Computed values

According to PET-OMat-S (machine-learned potential), a nanosheet of MoSeTe (+1.5% uniaxial strain in its plane, at right angles to a shortest lattice vector) (remark: without LO-TO splitting) has a highest Γ-point phonon frequency of 314 cm-1.
According to PBEsol, CdHgZn<sub>2</sub>S<sub>4</sub> in P3m1 (-1% biaxial strain in the (10-10) plane) (remark: without LO-TO splitting) has a highest Γ-point phonon frequency of 337 cm-1.
In the lab, InAs (P63mc) shows a highest zone-centre phonon of 217.2 cm⁻¹ (nanostructure, 78 K, Raman scattering). According to PBE, 2H-InAs (-1.5% biaxial strain in the (0001) plane) (remark: without LO-TO splitting) has a highest Γ-point phonon frequency of 207 cm-1.
Experiment gives unstrained SiO2 (P3221) a highest zone-centre phonon of 1157 cm⁻¹ (1.5 K, infrared reflectivity fit). At the PBEsol level, α-quartz SiO2 in P3221 (+1% biaxial strain in the (0001) plane) (remark: without LO-TO splitting) shows a highest Γ-point phonon frequency of 1143 cm-1.